Computed values

PET-MAD-S 1.6 (machine-learned potential) gives TaMoC₂ in C2/m, No. 12 a bulk modulus B_0 of 270 GPa.
PET-OMat-S (machine-learned potential) predicts that Ir₃NiGe₂Si₂ in Pm, No. 6 has a bulk modulus B_0 of 173 GPa.
PET-OMat-S+D3(BJ) (machine-learned potential) predicts that Cd₂Sb₂Te₅ in P3̄m1, No. 164 has a bulk modulus B_0 of 45 GPa.
SevenNet-0 (machine-learned potential) predicts that LaYCr2O6 in P4/mmm (remark: not the ground state) has a bulk modulus B_0 of 189 GPa.
LDA predicts that CsBi2 in Fd-3m has a bulk modulus B_0 of 34 GPa.
PBE+D3(BJ) gives ordered InSe₀.₆₂₅S₀.₃₇₅ in P3m1, No. 156 a bulk modulus B_0 of 28 GPa.
r2SCAN+rVV10 gives yttrium mononitride in P6₃/mmc, No. 194 (started as NiAs type) a bulk modulus B_0 of 160 GPa.
LDA gives ZrTe2 in Pa-3 a bulk modulus B_0 of 75 GPa.
r2SCAN gives ordered PbS₀.₅Se₀.₅ in R3̄m, No. 166 a bulk modulus B_0 of 57 GPa.
As measured, FePd3 (Pm-3m) has a bulk modulus of 183 GPa (atomically ordered cubic (Cu3Au type), high-pressure powder neutron diffraction). PBEsol predicts that L12 FePd₃ has a bulk modulus B_0 of 199 GPa.
PET-OMat-S (machine-learned potential) predicts that CrV₃O₆ in R3, No. 146 has a bulk modulus B_0 of 193 GPa.
GFN1-xTB (tight binding) predicts that Zr2CuSe4 in Fd-3m has a bulk modulus B_0 of 70 GPa.
As measured, GaAs (F-43m) has a bulk modulus of 74.8 GPa. BLYP gives gallium(III) arsenide in P6₃/mmc, No. 194 a bulk modulus B_0 of 51 GPa.
PET-OMat-S (machine-learned potential) gives AgCoSn in I4/mmm a bulk modulus B_0 of 101 GPa.
PET-OMat-S (machine-learned potential) gives In₆AlP₃Sb₄ in R3m, No. 160 a bulk modulus B_0 of 44 GPa.
SevenNet-l3i5 (machine-learned potential) gives Ge₃Sb₄ in I4̄3d, No. 220 a bulk modulus B_0 of 9 GPa.
Measurements on unstrained BaTiO3 (cubic perovskite, Pm-3m) find a bulk modulus of 200 GPa. PBEsol gives barium titanium oxide in Pm3̄m, No. 221 (on the lattice of PbTiO3) a bulk modulus B_0 of 213 GPa.
PET-OMat-S+D3(BJ) (machine-learned potential) predicts that zinc tin nitride in F4̄3m, No. 216 has a bulk modulus B_0 of 131 GPa.
PET-OMat-S (machine-learned potential) gives Co4HfVSi4 in Cmmm a bulk modulus B_0 of 183 GPa.
When Mg2Sn (Fm-3m) is measured, the bulk modulus is 41 GPa. PBEsol gives antifluorite dimagnesium stannide in Fm3̄m, No. 225 a bulk modulus B_0 of 44 GPa.
PET-MAD-S 1.6 (machine-learned potential) predicts that NbMo₂ in Fmmm, No. 69 has a bulk modulus B_0 of 160 GPa.
PBE+D3(BJ) predicts that SnHgSe₂ in Cm, No. 8 has a bulk modulus B_0 of 30 GPa.
As measured, NbSe2 (P63/mmc) has a bulk modulus of 41 GPa. r2SCAN+D3(BJ) predicts that 2H-niobium(IV) selenide has a bulk modulus B_0 of 46 GPa.
When Sn (I41/amd) is measured, the bulk modulus is 53 GPa. GFN1-xTB (tight binding) gives hexagonal diamond elemental tin a bulk modulus B_0 of 58 GPa.
SevenNet-0 (machine-learned potential) gives Al4TaC4 in P-3m1 a bulk modulus B_0 of 179 GPa.
PBEsol gives YBa2NbO6 in P4/mmm a bulk modulus B_0 of 139 GPa.
SevenNet-0 (machine-learned potential) gives GeHf₅N₈ in Pm, No. 6 a bulk modulus B_0 of 120 GPa.
MACE-MPA-0 (machine-learned potential) gives LaYRu₄P₄ in C2/m, No. 12 a bulk modulus B_0 of 132 GPa.
GFN1-xTB (tight binding) gives ordered Ge₀.₇Si₀.₃ in R3m, No. 160 a bulk modulus B_0 of 73 GPa.
As measured, GeSe (Pnma) has a bulk modulus of 37.9 GPa. LDA gives orthorhombic germanium monoselenide a bulk modulus B_0 of 39 GPa.
PBE predicts that ordered InSb₀.₂₅As₀.₇₅ in P4̄3m, No. 215 has a bulk modulus B_0 of 46 GPa.
PET-OMat-S (machine-learned potential) gives FeCo2NiB2 in Cm a bulk modulus B_0 of 254 GPa.